Simulation summary

[HSE06] CrCdTlCl6 in P312: volume = 29.5 Å³/atom
[rev-vdW-DF2] Sn2S3 in R-3: directionally averaged hole effective mass (harmonic mean) = 0.860 m_e
[r²SCAN] Al3PtY3Ge2 in P-62m, (10-10) face, 12.0 Å thick: surface formation energy = 1.05 J/m2
[r²SCAN] ZrNb2VN4 in Imm2, (100) surface, 7.4 Å film: surface formation energy = 2.65 J/m2
[PET-MAD-S 1.6 (machine-learned potential)] Sc4AsBi3 in Cmmm: volume = 25.4 Å³/atom
[HSE06] Au4Mg4Ba3 in Immm, neutral missing barium atom (14-fold site), 33-site supercell: electronic density of states near the Fermi level (within about 0.4 eV) = 0.435 states/eV per atom
[mBEEF] Pt5ZrSb in P4/mmm, tantalum-on-zirconium substitution, on 1 of 4 sublattice sites: electronic density of states near the Fermi level (within about 0.4 eV) = 0.494 states/eV per atom
[PBEsol] Ca2SrN2 in P-3m1, silicon-on-nitrogen substitution, on 1 of 12 sublattice sites: net spin magnetisation per cell = 1 Bohr magnetons, maximum spin magnetic moment on a single atom = 0.385 Bohr magnetons
[rev-vdW-DF2] ScGeSbSe4 in R3m: electronic density of states near the Fermi level (within about 0.4 eV) = 0.170 states/eV per atom
[HSE06] NdRbS2 in R-3m, (11-20) face, 4.1 Å thick: maximum spin magnetic moment on a single atom = 2.845 Bohr magnetons
[r2SCAN+rVV10] Y2SSeH2 in P-3m1, (11-20) face, 7.5 Å thick: surface formation energy = 1.24 J/m2
[r²SCAN] wurtzite-derived Mg2SbN3 in Cmc21, (100) surface, 15.4 Å film: surface formation energy = 1.41 J/m2
[PBEsol] UCs2Br6 in Fm-3m, tantalum-on-uranium substitution, on 1 of 4 sublattice sites: maximum spin magnetic moment on a single atom = 1.955 Bohr magnetons
[r2SCAN+rVV10] MnCuIn2S4 in I-42m, thallium-on-indium substitution, on 1 of 8 sublattice sites: maximum spin magnetic moment on a single atom = 4.239 Bohr magnetons
[AM05] Rh7Si in Pmm2: electronic density of states near the Fermi level (within about 0.4 eV) = 1.277 states/eV per atom
[WC] AlRuMnTi in F-43m, (1 1 0) face, 4.2 Å thick (remark: doubtful): electronic density of states near the Fermi level (within about 0.2 eV) = 0.727 states/eV per atom, spin polarization ratio near the Fermi energy = -35.03 %, maximum spin magnetic moment on a single atom = 2.909 Bohr magnetons
[HSE06] VCuMgO4 in Cmcm: a-axis length = 5.692 Å, unit cell dimension b = 8.677 Å, unit-cell edge length c = 6.281 Å; vs observed: a = 5.693, b = 8.706, c = 6.279 Å (single crystal, single-crystal X-ray diffraction, on the paper's own axes)
[GW (G₀W₀@r2SCAN)] AlHfNbO6 in P42nm, (100) surface, 7.0 Å film: theoretical VBM–CBM gap = 5.23 eV
[HSE06] InIr2Ca2 in P4/mbm, (1 0 0) face, 13.7 Å thick: electronic density of states near the Fermi level (within about 0.2 eV) = 0.332 states/eV per atom
[LDA] ordered In0.25Ga0.75Se0.75S0.25 in R3m, aluminum-on-gallium substitution (next to 1 Ga and 3 S), on 1 of 12 sublattice sites (remark: doubtful: it includes the strain energy of another functional's geometry): energy of substitution = -0.54 eV
[MGGAC] MnCoO4 in C2/m, sheet, 3 layers: net magnetization = 0.67 μ_B/atom
[HISS] Pt2LaSrP2 in P-3m1, (11-20) face, 8.3 Å thick (remark: doubtful: it includes the strain energy of another functional's geometry): surface formation energy = 1.25 J/m2
[HSE06] SrHN in Cmcm: theoretical VBM–CBM gap = 2.36 eV
[HSE06] VCrCsCl6 in P312, (11-20) face, 6.2 Å thick: VBM depth below vacuum = 6.70 eV